First-principles data

At the MACE-MPA-0+D3(BJ) (machine-learned potential) level, C₄H₆N₄O₄ (#148) (pressurized to 2 GPa) (remark: without LO-TO splitting) shows a highest phonon wavenumber at q = 0 (without LO–TO splitting) of 3376 cm⁻¹.
According to PET-MAD-S 1.6+D3(BJ) (machine-learned potential), AsBaK (#216) (remark: without LO-TO splitting) has a highest phonon wavenumber at q = 0 (without LO–TO splitting) of 138 cm⁻¹.
According to MACE-MPA-0+D3(BJ) (machine-learned potential), C₂GaKO₆ (#148) (remark: without LO-TO splitting) has a highest phonon wavenumber at q = 0 (without LO–TO splitting) of 1370 cm⁻¹.
According to PET-OMAD-S (machine-learned potential), AuCa₄Pd₂ (#166) (remark: without LO-TO splitting) has a highest phonon wavenumber at q = 0 (without LO–TO splitting) of 214 cm⁻¹.
At the SevenNet-l3i5 (machine-learned potential) level, CuO₂Sr (#65) (remark: without LO-TO splitting) shows a highest phonon wavenumber at q = 0 (without LO–TO splitting) of 494 cm⁻¹. In experiments on CuO2Sr (Cmcm), the highest zone-centre phonon is 580 cm⁻¹ (single crystal, polarized far-infrared reflectivity fit).
At the PET-OMat-S (machine-learned potential) level, FeRh7 (I4/mmm) (remark: without LO-TO splitting) shows a highest phonon wavenumber at q = 0 (without LO–TO splitting) of 227 cm⁻¹.
According to SevenNet-0 (machine-learned potential), InN₄P₃ (#8) (remark: doubtful: it relaxed to a cell whose proportions differ from the given one's by over 8%; without LO-TO splitting) has a highest phonon wavenumber at q = 0 (without LO–TO splitting) of 784 cm⁻¹.
At the SevenNet-0 (machine-learned potential) level, AuCr₃ (#65) (remark: not the ground state; without LO-TO splitting) shows a highest phonon wavenumber at q = 0 (without LO–TO splitting) of 280 cm⁻¹.
At the PET-OMAD-S (machine-learned potential) level, AlCu₄Ga₂InPd₄Ti₄ (#121) (remark: without LO-TO splitting) shows a highest phonon wavenumber at q = 0 (without LO–TO splitting) of 313 cm⁻¹.
According to MACE-MPA-0 (machine-learned potential), CLaSi₂V₂ (#123) (remark: without LO-TO splitting) has a highest phonon wavenumber at q = 0 (without LO–TO splitting) of 520 cm⁻¹.
According to CAM-B3LYP+SOC, LuRbTe₂ (#194) (remark: without LO-TO splitting) has a highest phonon wavenumber at q = 0 (without LO–TO splitting) of 160 cm⁻¹.
At the r²SCAN+D3(BJ) level, C₂₂H₂₄Se₄ (#2) (in the unit cell of C₂₂H₂₄S₄) (remark: without LO-TO splitting) shows a highest phonon wavenumber at q = 0 (without LO–TO splitting) of 3215 cm⁻¹.
According to PET-OMat-S (machine-learned potential), Co4Pd4PtRu4 (I4/m) (remark: without LO-TO splitting) has a highest phonon wavenumber at q = 0 (without LO–TO splitting) of 238 cm⁻¹.
At the PET-OMat-S (machine-learned potential) level, CN₄Ru₂Ta₃ (#156) (remark: without LO-TO splitting) shows a highest phonon wavenumber at q = 0 (without LO–TO splitting) of 626 cm⁻¹.
At the PET-OMAD-S+D3(BJ) (machine-learned potential) level, ordered InSe₀.₅S₀.₅ (#11) (remark: without LO-TO splitting) shows a highest phonon wavenumber at q = 0 (without LO–TO splitting) of 291 cm⁻¹.
At the SevenNet-l3i5 (machine-learned potential) level, Co₂NiPt (#38) (remark: without LO-TO splitting) shows a highest phonon wavenumber at q = 0 (without LO–TO splitting) of 260 cm⁻¹.
According to GGA-PBEsol, K₂Te₅ (#12) (remark: without LO-TO splitting) has a highest phonon wavenumber at q = 0 (without LO–TO splitting) of 144 cm⁻¹.
At the MACE-MPA-0 (machine-learned potential) level, AgCs₃Ge₄ (#59) (remark: without LO-TO splitting) shows a highest phonon wavenumber at q = 0 (without LO–TO splitting) of 230 cm⁻¹.
At the rVV10 level, C₁₆H₁₁IO (#1) (remark: without LO-TO splitting) shows a highest phonon wavenumber at q = 0 (without LO–TO splitting) of 3141 cm⁻¹.
According to MACE-MPA-0 (machine-learned potential), AgCuPdSe₄ (#74) (remark: doubtful: it relaxed to a cell whose proportions differ from the given one's by over 8%; without LO-TO splitting) has a highest phonon wavenumber at q = 0 (without LO–TO splitting) of 208 cm⁻¹.
At the SevenNet-l3i5+D3(BJ) (machine-learned potential) level, C₄F₆ (#166) ((0001) plane strained biaxially by +3%, remaining dimensions unchanged) (remark: without LO-TO splitting) shows a highest phonon wavenumber at q = 0 (without LO–TO splitting) of 2077 cm⁻¹.
At the rVV10 level, C₇H₆N₂S₈ (#5) (remark: without LO-TO splitting) shows a highest phonon wavenumber at q = 0 (without LO–TO splitting) of 3152 cm⁻¹.
According to SevenNet-l3i5 (machine-learned potential), GeIrMnMo (#216) (remark: without LO-TO splitting) has a highest phonon wavenumber at q = 0 (without LO–TO splitting) of 216 cm⁻¹.
At the GGA-PBEsol level, Ni5TlP (P4/mmm) (remark: without LO-TO splitting) shows a highest phonon wavenumber at q = 0 (without LO–TO splitting) of 389 cm⁻¹.
At the GGA-PBEsol level, NaO₈ScW₂ (#164) (remark: without LO-TO splitting) shows a highest phonon wavenumber at q = 0 (without LO–TO splitting) of 997 cm⁻¹.
According to PET-OMAD-S (machine-learned potential), Be₄Cd₂S₃Se₃ (#1) (remark: without LO-TO splitting) has a highest phonon wavenumber at q = 0 (without LO–TO splitting) of 542 cm⁻¹.
According to HSE, PdCo2Sn4 (C2/m) (remark: without LO-TO splitting) has a highest phonon wavenumber at q = 0 (without LO–TO splitting) of 245 cm⁻¹.
At the GGA-PBEsol level, ScNbP2 (P4/mmm) (remark: without LO-TO splitting) shows a highest phonon wavenumber at q = 0 (without LO–TO splitting) of 398 cm⁻¹.
At the SevenNet-0 (machine-learned potential) level, Ge₂IrNi₃Si₂ (#38) (remark: doubtful: it relaxed to a cell whose proportions differ from the given one's by over 8%; without LO-TO splitting) shows a highest phonon wavenumber at q = 0 (without LO–TO splitting) of 416 cm⁻¹.
According to MACE-MPA-0 (machine-learned potential), Co₄NiSi₉W (#160) (remark: without LO-TO splitting) has a highest phonon wavenumber at q = 0 (without LO–TO splitting) of 352 cm⁻¹.
According to PET-MAD-S 1.6 (machine-learned potential), Al₂NSn (#194) (remark: doubtful: it relaxed to a cell whose proportions differ from the given one's by over 8%; without LO-TO splitting) has a highest phonon wavenumber at q = 0 (without LO–TO splitting) of 460 cm⁻¹.
At the rVV10 level, Bi₂ScTe₄ (#166) (remark: without LO-TO splitting) shows a highest phonon wavenumber at q = 0 (without LO–TO splitting) of 216 cm⁻¹.